Ca2SiTe4 (space group I-42m) by AM05 -> E_form -0.77 eV atom⁻¹
Sc3InAlN5 (space group R3m) by GGA-PBEsol -> elastic stiffness c13 101.7 GPa, elastic stiffness c33 426.6 GPa, elastic stiffness c44 114.6 GPa, ν_VRH 0.245, polycrystalline longitudinal sound velocity 8.556 km/s, polycrystalline transverse sound velocity 4.973 km/s
SrAg2Te2 (space group P-3m1) by WC -> hole conductivity effective mass (directional harmonic mean) 0.196 m0
Mg2ZnO3 (space group Immm) by r²SCAN -> average electronic part of the relative permittivity 3.508, zero-frequency electronic refractive index (directional average) 1.873
Pb2SeTe (space group P4/nmm), under biaxial strain of +2.4% in the (001) plane, other dimensions fixed by GGA-PBEsol -> softest optical mode frequency at q = 0 (negative if unstable) -50.86 cm^-1
PdPt3 (space group I4/mmm) by HSE -> V/N 15.0 A^3/atom
Ti2RuNiAl2 (space group P-6m2) by SevenNet-l3i5 (machine-learned potential) -> elastic stiffness c44 18.02 GPa, ν_VRH 0.448, polycrystalline longitudinal sound velocity 5.549 km/s, polycrystalline transverse sound velocity 1.711 km/s, Debye temperature Θ_D from the average sound velocity 238.4 K
half-Heusler YPtSb by r²SCAN -> length of lattice vector a 6.585 Å, ρ 9.437 g/cm3, average nearest-neighbor distance ⟨d_NN⟩ 2.852 Å, mean Y–neighbor distance (4 nearest neighbors) 2.852 Å [observed: a = 6.532 Å (powder)]
SrAgSn3 (space group I4mm) by MACE-MPA-0 (machine-learned potential) -> softest optical mode frequency at q = 0 (negative if unstable) 31.53 cm^-1
LaCuAgGe2 (space group I-4m2) by r²SCAN -> ρλ along the c-axis 17.48 10⁻¹⁶ Ω m²
W3Zn2CdAl6 (space group Fmmm) by HSE12 -> computed VBM–CBM gap 0.00 eV
Ta5Mo (space group Cmmm) by GGA-PBEsol -> V/N 17.2 A^3/atom
CaCuRuGe2 (space group I-4m2) by MACE-MPA-0 (machine-learned potential) -> isotropic shear modulus μ (Hill approximation) 37.24 GPa, E_Hill 97.97 GPa, elastic stiffness c11 130.7 GPa, elastic stiffness c12 49.80 GPa, elastic stiffness c13 76.77 GPa, elastic stiffness c33 133.7 GPa
2H-NbS2 by LDA (VWN)+SOC -> D(E) averaged from about 0.2 eV below to about 0.2 eV above E_F 0.908 states/eV per atom
Sc5Co4Fe (space group P4/mmm) by r²SCAN -> D(E) averaged from about 0.2 eV below to about 0.2 eV above E_F 0.529 states/eV per atom, spin polarization P close to the Fermi level -9.61 %, maximum spin magnetic moment on a single atom 2.765 Bohr magnetons
A15 W, -0.5% strain applied along the [110] axis by GFN1-xTB (tight binding) -> ΔE vs. the undeformed cell 0.156 meV atom⁻¹, tension-positive uniaxial stress -0.582 GPa
Nb2CSi (space group Imm2) by GGA-PBEsol -> E_form -0.30 eV atom⁻¹
Na3LuCl6 (space group R3) by PET-MAD-S 1.6+D3(BJ) (machine-learned potential) -> K_0 23 GPa
In2Ga2Sb3As (space group P3m1), +1.5% biaxial strain in the (0001) plane by DFT-LDA -> computed VBM–CBM gap 0.00 eV
LuAuOS (space group Cmme), constrained to the LaAuOS lattice by r²SCAN -> computed VBM–CBM gap 0.82 eV
HgCd3S2Te2 (space group P3m1) by HSE -> conduction-band effective mass 0.09 m0
TiIr (space group Cmmm) by HSE (remark: doubtful: it includes the strain energy of another functional's geometry) -> E_form -1.06 eV atom⁻¹
Ag2Cu2TiTe4 (space group I-42m) by r2SCAN+SOC -> computed smallest valence-to-conduction band gap at the same k-point 1.163 eV
CsNaTe (space group P-6m2) by GGA-PBEsol -> static dielectric constant 10.1
AgInSnTe4 (space group I-4) by GGA-PBEsol -> E_form -0.18 eV atom⁻¹
Zn4HgSeTe4 (space group I-4) by Stillinger-Weber (force field) -> K_0 62 GPa
ZrNbSn (space group I4/mmm), +3% biaxial strain in the (110) plane by HSE -> V/N 22.0 A^3/atom
Sc2SnGeO7 (space group Cm) by GGA-PBEsol -> computed VBM–CBM gap 3.52 eV
VGeSi (space group I4mm) by PET-OMAD-S (machine-learned potential) -> K_0 158 GPa
In4AsP3 (space group Pm-3m), -1% strain applied along the [110] axis by OFR2 -> D(E) averaged from about 0.2 eV below to about 0.2 eV above E_F 0.579 states/eV per atom, ΔE vs. the undeformed cell 0.412 meV atom⁻¹, tension-positive uniaxial stress -0.867 GPa
LaRhP (space group I41md), -2.4% uniaxial strain along [110] by HSE -> D(E) averaged from about 0.2 eV below to about 0.2 eV above E_F 0.383 states/eV per atom, ΔE vs. the undeformed cell 4.617 meV atom⁻¹, tension-positive uniaxial stress -3.142 GPa
Rb2PtSe2 (space group Immm) by SevenNet-l3i5 (machine-learned potential) -> V/N 30.6 A^3/atom